First-principles data

ScInW2O8 in P-3m1
functional: HSEsol+SOC
calculated widest band gap in the vicinity of the Fermi level: 4.806 eV
calculated HOMO-LUMO gap: 4.806 eV

Ca2CrTaO6 in C2/m, #12, Pb atom occupying a Cr lattice site (PbCr), 1 out of 4
functional: DD-r²SCANH
remark: not the ground state; doubtful: the moment doesn't fit the electron count, so bands are partly filled on this k-mesh
calculated widest band gap in the vicinity of the Fermi level: 1.762 eV
calculated HOMO-LUMO gap: 0.000 eV
total spin moment m_s of the cell: 9.5 μ_B
max. atomic spin moment m_s: 2.594 μ_B

delafossite CuGaO2 in R-3m, Au substituting for Ga, 14.3% Au
functional: r²SCAN+D3(BJ)-ATM
calculated widest band gap in the vicinity of the Fermi level: 0.620 eV
calculated HOMO-LUMO gap: 0.620 eV
experiment: undoped CuGaO2 (R-3m): band gap = 2.55 eV (powder, optical absorption)

chalcopyrite cadmium germanium arsenide, Pb atom occupying a Ge lattice site (PbGe), 1 out of 8
functional: HSE06
calculated widest band gap in the vicinity of the Fermi level: 0.280 eV
calculated HOMO-LUMO gap: 0.280 eV
experiment: undoped CdGeAs2 (I-42d): band gap = 0.53 eV (0 K)

In6As5Sb in C2, #5
functional: HSE06
calculated widest band gap in the vicinity of the Fermi level: 0.282 eV
calculated HOMO-LUMO gap: 0.282 eV

massicot (lead(II) oxide)
functional: sX-LDA
calculated widest band gap in the vicinity of the Fermi level: 2.675 eV
calculated HOMO-LUMO gap: 2.675 eV
experiment: band gap = 2.7 eV (orthorhombic, indirect)

strontium orthostannate in P42/ncm, #138
functional: RS-DDH
calculated widest band gap in the vicinity of the Fermi level: 5.598 eV
calculated HOMO-LUMO gap: 5.598 eV
experiment: Sr2SnO4 (Cmce): optical gap = 4.6 eV (roughly, at an unstated temperature, by optical absorption)

Bi2Sb4Se3Te6 in P3m1, #156, neutral Te vacancy (VTe) (site 1 of 6), supercell size: 45 atoms
functional: HSE06+D3(BJ)
calculated widest band gap in the vicinity of the Fermi level: 0.275 eV
calculated HOMO-LUMO gap: 0.275 eV

K2FeO6I in Fm-3m, #225, neutral He at an interstitial site (He_i), supercell size: 40 atoms
functional: r²SCANh
remark: not the ground state
calculated widest band gap in the vicinity of the Fermi level: 1.422 eV
calculated HOMO-LUMO gap: 1.422 eV
total spin moment m_s of the cell: 20 μ_B
max. atomic spin moment m_s: 4.143 μ_B

MgCd3SeTe3 in P3m1, #156, neutral Cd vacancy (VCd) (next to 1 Se and 3 Te), supercell size: 32 atoms
functional: PBEsol
calculated widest band gap in the vicinity of the Fermi level: 0.716 eV
calculated HOMO-LUMO gap: 0.000 eV

BaMg2MnSe4 in Cmcm, #63
functional: rMS-RPBEl
calculated widest band gap in the vicinity of the Fermi level: 1.642 eV
calculated HOMO-LUMO gap: 1.642 eV

Rb4PbBr6 in R-3c, Se substituting for Br, 4.17% Se
functional: r2SCAN
calculated widest band gap in the vicinity of the Fermi level: 3.259 eV
calculated HOMO-LUMO gap: 0.591 eV

ordered Sn0.25Ge0.75O2 in C2, #5, In atom occupying a Ge lattice site (InGe) (site 2 of 2), 1 out of 6
functional: HSE06
calculated widest band gap in the vicinity of the Fermi level: 3.463 eV
calculated HOMO-LUMO gap: 0.287 eV
total spin moment m_s of the cell: 1 μ_B
max. atomic spin moment m_s: 0.274 μ_B

silver aluminate in P63/mmc, #194
functional: PBEsol
calculated widest band gap in the vicinity of the Fermi level: 1.549 eV
calculated HOMO-LUMO gap: 1.549 eV
experiment: AgAlO2 (Pna21): band gap = 2.83 eV

In3Al5PAs7 in Pm, neutral P interstitial, 32-atom cell
functional: HSE06
calculated widest band gap in the vicinity of the Fermi level: 0.576 eV
calculated HOMO-LUMO gap: 0.000 eV

Bi2SSeI2, two-dimensional crystal
functional: HISS
calculated widest band gap in the vicinity of the Fermi level: 2.458 eV
calculated HOMO-LUMO gap: 2.458 eV

La6MoO12 in R-3, #148, S atom occupying an O lattice site (SO) (next to 4 La), 1 out of 24
functional: optB86b-vdW
calculated widest band gap in the vicinity of the Fermi level: 2.356 eV
calculated HOMO-LUMO gap: 2.356 eV

ilmenite-type ZnSiO3 in R-3, Se substituting for Si, 1 in 14
functional: r2SCAN
calculated widest band gap in the vicinity of the Fermi level: 3.337 eV
calculated HOMO-LUMO gap: 3.337 eV

chalcopyrite magnesium germanium arsenide, In atom occupying a Ge lattice site (InGe), 1 out of 8
functional: HSE06
calculated widest band gap in the vicinity of the Fermi level: 1.436 eV
calculated HOMO-LUMO gap: 0.000 eV

Li3IrO4 in P-1, #2, K atom occupying a Li lattice site (KLi) (site 1 of 2), 1 out of 18
functional: PBEsol
calculated widest band gap in the vicinity of the Fermi level: 0.243 eV
calculated HOMO-LUMO gap: 0.243 eV

ordered GeS0.5Se0.5 in P3m1, #156
functional: HSE06
calculated widest band gap in the vicinity of the Fermi level: 0.433 eV
calculated HOMO-LUMO gap: 0.433 eV
experiment: GeS0.5Se0.5 (alloy, Pnma): band gap = 1.28 eV (optical absorption)

Ba3Ta2O8 in R-3m, #166, Ti atom occupying a Ta lattice site (TiTa), 1 out of 4
functional: r²SCAN+D3(BJ)
calculated widest band gap in the vicinity of the Fermi level: 5.078 eV
calculated HOMO-LUMO gap: 0.000 eV

c-zirconium(IV) nitride in I-43d, #220, Br atom occupying a N lattice site (BrN), 1 out of 16
functional: AM05
calculated widest band gap in the vicinity of the Fermi level: 1.193 eV
calculated HOMO-LUMO gap: 0.000 eV
experiment: undoped Zr3N4 (cubic (c-Zr3N4), I-43d): band gap = 1.6 eV

AgInSnTe4 in I-4, #82
functional: HSE06
calculated widest band gap in the vicinity of the Fermi level: 1.425 eV
calculated HOMO-LUMO gap: 1.425 eV